Simulation summary

1. Ac2CuO4 in I4/mmm, No. 139: DFT (r2SCAN) ΔH_f -2.79 eV/atom
2. SrGa2S4 (strontium thiogallate) in I-4, No. 82: hybrid DFT (HSE06) calculated direct gap E_g^dir 3.85 eV
3. Co2IrO9Sr3 in Cm, No. 8: r2SCAN+U magnetization M 0.00 μ_B/atom
4. B2NiRuSr in P4/nmm, No. 129: DFT (PBEsol) magnetization M 0.00 μ_B/atom
5. Fe3(PO4)2 (iron(II) phosphate) in P21/c, No. 14: r2SCAN+U mean atomic volume 13.4 A^3/atom; vs experiment: volume = 11.57 Å³/atom (diffraction)
6. Gd2PbPd2 in P4/mbm, No. 127: DFT (r2SCAN) magnetization M 0.00 μ_B/atom
7. Co2Cs2O5 in R32, No. 155: r2SCAN+U mass per unit volume 3.85 g cm⁻³, energy above the lowest-energy combination of other phases 87 meV/atom
8. AlH6O12U3 in R-3, No. 148: PET-OMat, quasi-harmonic to first order, on a structure that the potential relaxed and DFT didn't MLIP-predicted c-axis CTE at 300 K 12.5 10⁻⁶/K
9. CuGaTe4Zn2 in I-4, No. 82: r2SCAN+rVV10 mass per unit volume 5.85 g cm⁻³, energy above the lowest-energy combination of other phases 6 meV/atom, E_coh 2.99 eV/atom
10. BiLuO8V2 in I-4m2, No. 119: r2SCAN+rVV10 mean atomic volume 13.4 A^3/atom
11. La2Co3O2Se4 in P-4m2: DFT (r2SCAN) mass per unit volume 5.85 g cm⁻³, energy above the lowest-energy combination of other phases 5 meV/atom, E_coh 5.14 eV/atom
12. Ga2Zr in Fd-3m, No. 227: DFT (r2SCAN) ΔH_f -0.55 eV/atom
13. AsBaGeZn2 in I4mm, No. 107: r2SCAN+rVV10 compression modulus 55 GPa
14. KBeF3 (potassium trifluoroberyllate) in P212121, No. 19: hybrid DFT (HSE06) calculated direct gap E_g^dir 9.42 eV
15. AuCs2S4Ta in C2, No. 5: r2SCAN+rVV10 ΔH_f -1.20 eV/atom
16. PtPuZn in Imma, No. 74: DFT (PBE) highest magnetic moment on any atom 5.08 μ_B, volume magnetization μ_0M 0.00 T, magnitude of the spin polarisation of the Fermi-level density of states 0.0 %, E(lowest non-FM order) − E(FM) -3 meV per magnetic atom
17. Li4(PO4)F in P21: DFT (r2SCAN) minimum principal strain per unit electric field along the polar axis -4.0 pC/N, largest squared coupling factor of the thickness-shear mode 9.5 %, maximum effective transverse piezoelectric coefficient e31,f 0.60 C/m2, max. harvester FoM e31,f²/ε 6.8 GPa
18. MgRu2Sb in Fm-3m, No. 225: the RPA on formation and cohesion (on PBEsol's orbitals) formation energy from exact exchange plus RPA correlation (EXX+RPA) -0.25 eV/atom, RPA atomization energy per atom 4.51 eV/atom
19. BaLi2O8W2 in P-3, No. 147: DFT (r2SCAN) ΔH_f -2.59 eV/atom
20. CrFO in Pca21, No. 29: hybrid DFT (HSE06) calculated direct gap E_g^dir 4.12 eV
21. CsSbSr in P4/nmm, No. 129: HSEsol calculated direct gap E_g^dir 2.01 eV, mass per unit volume 4.08 g cm⁻³, energy above the lowest-energy combination of other phases -60 meV/atom
22. LaO6SbZr in P312, No. 149: DFT (PBE) magnetization M 0.00 μ_B/atom
23. AlCoZr in Cmcm, No. 63: DFT (r2SCAN) compression modulus 121 GPa
24. H7La2Mn in R-3m, No. 166: DFT (PBE) magnetization M 0.00 μ_B/atom